{"compound": "Cs₄HFBr₂", "space_group": "Cmmm, orthorhombic", "system": "on the lattice of Cs4HFI2", "method": "PBE0@PBE", "calculated min. direct gap [eV]": 4.722}
{"compound": "MgCd₂ZnS₄ (magnesium cadmium zinc sulfide)", "space_group": "P3m1, trigonal", "system": "-1% uniaxial strain along [1-100]", "method": "PET-OMat-S (machine-learned potential)", "volume per atom [Å3/atom]": 23.8}
{"compound": "In2TeSe", "space_group": "R3m", "method": "HSE06@PBE", "remark": "doubtful: the gap is so narrow that the bands may be crossed or inverted", "calculated Eg [eV]": 0.13}
{"compound": "TaVTe₈ (tantalum vanadium telluride)", "space_group": "P422, tetragonal", "system": "+3.6% biaxial strain in the (110) plane", "method": "GGA-PBE", "average DOS within approximately ±0.2 eV of the Fermi level [states/eV per atom]": 0.282, "spin polarization near EF [%]": -5.64, "maximum local spin moment [μB]": 1.018, "total energy per atom referenced to zero strain [meV/atom]": 15.60, "avg. in-plane stress (+ = tension) [GPa]": 2.177}
{"compound": "SnSi₄Ge₅", "space_group": "Imm2, orthorhombic", "system": "-1% biaxial strain in the (001) plane", "method": "PET-OMAD-S (machine-learned potential)", "total energy per atom referenced to zero strain [meV/atom]": 1.513, "avg. in-plane stress (+ = tension) [GPa]": -1.101}
{"compound": "YbC₆ (ytterbium carbide)", "space_group": "P6₃/mmc, hexagonal", "system": "-0.75% biaxial strain in the (0001) plane", "method": "PET-OMat-S (machine-learned potential)", "remark": "without LO-TO splitting", "maximum zone-center phonon frequency (no LO-TO splitting) [1/cm]": 1526, "experiment": "unstrained YbC6 (stage-1 graphite intercalation compound, P63/mmc): highest zone-centre phonon 1515 cm⁻¹ (300 K, micro-Raman)"}
{"compound": "AlB4N5", "space_group": "R3m", "method": "SevenNet-0 (machine-learned potential)", "lowest optical phonon frequency at Γ (imaginary shown as negative) [1/cm]": 157.5}
{"compound": "TiSiSe₄", "space_group": "P2, monoclinic", "method": "GGA-PBE", "formation energy from the elements [eV per atom]": -0.47}
{"compound": "RuPb₂GeO₆", "space_group": "I4/m, tetragonal", "method": "r2SCAN meta-GGA", "magnetization M [Bohr magnetons per atom]": 0.20}
{"compound": "SiTe₂", "space_group": "Ibam, orthorhombic", "method": "PBE+D3(BJ)", "volume per atom [Å3/atom]": 32.0}
{"compound": "La₂LuAlO₆ (lanthanum lutetium aluminum oxide)", "space_group": "Cm, monoclinic", "method": "SevenNet-l3i5 (machine-learned potential)", "remark": "without LO-TO splitting", "maximum zone-center phonon frequency (no LO-TO splitting) [1/cm]": 593}
{"compound": "WMoSe4", "system": "sheet", "method": "PET-MAD-S 1.6 (machine-learned potential)", "lowest optical phonon frequency at Γ (imaginary shown as negative) [1/cm]": 101.6}